Calculations on the (010) surface of ZrTiO4 (P21212) (7.7 Å film) with DFT (r2SCAN) yield a computed direct gap Eg,dir of 2.983 eV. In the lab, bulk ZrTiO4 (alloy, Pbcn) shows a band gap of 3.65 eV (diffuse reflectance at room temperature).
Calculations on ordered SnSe0.5Te0.5 (No. 123) with vdW-DF2 yield a computed energy band gap of 0.00 eV.
Calculations on the ordered In0.4Ga0.2Al0.4Sb (100) surface (No. 44) (film thickness 6.8 Å) with DFT (PBE) yield an E_vac − E_VBM of 4.77 eV.
Calculations on Zr2Ti2C3N (No. 160) with revTPSS yield an electronic DOS in a window of about ±0.4 eV centered on the Fermi energy of 0.205 states/eV per atom.
Calculations on the point defect Ni_Si (14-fold site) in TiTaSi4 (titanium tantalum silicide) (No. 22) (site fraction 1/24) with DFT (r2SCAN) yield a unit-cell edge length a of 4.805 angstrom, a b-axis lattice constant of 8.258 angstrom, a c-axis lattice parameter of 8.585 angstrom, a ⟨dNN⟩ (dopant site, 14-fold coordination) of 2.789 angstrom and a ΔV_atom/V_atom of -0.051 %.
With DFT-LDA, we obtain for the point defect Mn_Fe in FeCo5 intermetallic (No. 187) (Mn doping level: 25%) (remark: doubtful) an electronic DOS in a window of about ±0.4 eV centered on the Fermi energy of 1.204 states/eV per atom, a spin polarization P close to the Fermi level of -17.87 %, a total spin moment per cell of 32.63 Bohr magnetons and a largest single-site spin moment (m_max) of 1.922 Bohr magnetons.
Calculations on a sheet of PbO (P4/nmm) (1 layer) with DFT-LDA yield an E_vac − E_VBM of 4.84 eV.
Calculations on the neutral point defect V_As (site 2 of 3) in Al3PAs2 (No. 21) (24-site supercell, all Δμ = 0 relative to the elemental phases) with revPBE+D3 (remark: doubtful: it includes the strain energy of another functional's geometry) yield a defect formation energy of 4.25 eV.
Calculations on VPtSi (vanadium platinum silicide) (No. 216) with DFT (PBE) yield a unit-cell edge length a of 5.819 angstrom, a density of 9.243 g/cm³, an average nearest-neighbor distance of 2.519 angstrom and a shortest interatomic distance d_min of 2.519 angstrom.
With DFT (PBEsol), we obtain for C15 TaV2 (remark: doubtful) an electronic DOS in a window of about ±0.4 eV centered on the Fermi energy of 1.004 states/eV per atom.
Calculations on a (001)-oriented surface of InGaAlN3 (indium gallium aluminum nitride) (No. 4) (film thickness 9.8 Å) with PBE+D3 yield a CBM depth below vacuum of 4.29 eV.
Calculations on the ordered Sn0.25Si0.75 (11-20) surface (No. 160) (4.1 Å thick hydrogen-passivated film) with DFT (r2SCAN) yield an E_vac − E_VBM of 5.25 eV.
Calculations on the β-GaAlO3 (100) surface (No. 12) (film thickness 6.0 Å) with DFT (PBEsol) yield a computed energy band gap of 3.00 eV. Experimentally, GaAlO3 (alloy, R-3c) has a band gap of 6.45 eV (film, XPS energy-loss onset).
Calculations on the point defect Br_Se (site 2 of 3) in a sheet of W3Se5S (site fraction 1/20) with DFT (PBEsol) yield a unit-cell edge length a of 5.614 angstrom, a thickness between the outermost atoms of 3.546 angstrom, a ⟨dNN⟩ (dopant site, 3-fold coordination) of 2.619 angstrom and a ΔA_atom/A_atom of -0.422 %.
With PBEsol0, we obtain for the neutral point defect V_Ga (site 2 of 2) in Sc3Ga2AlN6 (scandium gallium aluminum nitride) (No. 8) (cell size N_atoms = 36) (remark: doubtful) a total spin moment per cell of 1 Bohr magnetons.
Calculations on the neutral point defect V_Ag in β′-ZnAg (cell size N_atoms = 32) with DFT (PBE) yield an electronic DOS in a window of about ±0.4 eV centered on the Fermi energy of 0.266 states/eV per atom.
With DFT (PBEsol), we obtain for the ferric oxide (0001) surface (No. 167) (film thickness 4.4 Å) (remark: doubtful) a net magnetic moment μ of 0.27 μB/atom.
Calculations on the (11-20) surface of theta-TaN (P-6m2) (7.3 Å film) with DFT (PBEsol) yield a work function Φ of 4.46 eV. When TaN (phase not stated) is measured, the work function is 4.3 eV (film, approximate, gate metal).
With DFT (PBE), we obtain for NaCl-type yttrium arsenide a volume per atom of 24.7 Å³/atom. In experiments on it, the volume is 24.21 Å³/atom (diffraction).
With PBE+D3, we obtain for the barium monosilicide (100) surface (No. 63) (film thickness 5.0 Å) a work function Φ of 2.32 eV.
Calculations on the ordered Sr0.5Ca0.5TiO3 (100) surface (No. 121) (film thickness 8.1 Å) with DFT (PBE) yield a CBM depth below vacuum of 3.77 eV.
With DFT (PBEsol), we obtain for the neutral point defect V_C (next to 1 Ti and 5 Zr) in ordered Zr0.8Ti0.2C (No. 12) (30-site supercell, all Δμ = 0 relative to the elemental phases) a defect formation energy of 0.97 eV.
With DFT (PBEsol), we obtain for the ordered In0.8Al0.2P (11-20) surface (No. 160) (film thickness 6.2 Å) (remark: doubtful: it includes the strain energy of another functional's geometry) a specific surface energy of 0.75 J/m2.
Calculations on the ordered Sn0.25Ge0.75 (100) surface (No. 31) (4.2 Å thick hydrogen-passivated film) with DFT (PBE) yield a z_max − z_min of the non-H nuclei in the slab of 2.135 angstrom and a minimum pair distance r_min (H atoms omitted) of 2.455 angstrom.
With DFT (r2SCAN), we obtain for a (0001)-oriented surface of MoSnSi (molybdenum tin silicide) (No. 153) (film thickness 7.0 Å) a specific surface energy of 1.35 J/m2.
With PET-MAD-S 1.6+D3(BJ) (machine-learned potential), we obtain for SnPtS4 (tin platinum sulfide) (No. 12) a min. optical phonon freq. at Γ (imag. as negative) of 30.88 cm-1.
With PET-OMat-S+D3(BJ) (machine-learned potential), we obtain for the neutral point defect V_Cd (site 1 of 5) in ordered CdS0.6Se0.4 (No. 8) (30-site supercell, all Δμ = 0 relative to the elemental phases) a defect formation energy of 3.65 eV.
Calculations on the magnesium germanium nitride (10-10) surface (No. 166) (film thickness 5.1 Å) with DFT (PBEsol) yield a work function Φ of 3.61 eV.
Calculations on the AlBN2 (11-20) surface (No. 156) (film thickness 5.7 Å) with DFT-LDA (remark: doubtful: it includes the strain energy of another functional's geometry) yield a specific surface energy of 1.00 J/m2.
Calculations on a (001)-oriented surface of MgSn2O5 (magnesium tin oxide) (No. 63) (film thickness 10.2 Å) with PBE+D3(BJ) yield a computed direct gap Eg,dir of 1.041 eV.
Calculations on the (010) surface of SnGe4Se2Te3 (Cm) (4.1 Å film) with DFT (PBEsol) yield an average nearest-neighbor distance of 2.676 angstrom, a film thickness measured between the outermost atomic centers of 2.319 angstrom and a shortest interatomic distance d_min of 2.540 angstrom.
Calculations on a neutral Mo interstitial in W2Mo2S7Te (Cm) (24-atom cell, from the pure elements) with DFT (PBE) (remark: doubtful: it includes the strain energy of another functional's geometry) yield a defect formation energy of 2.37 eV.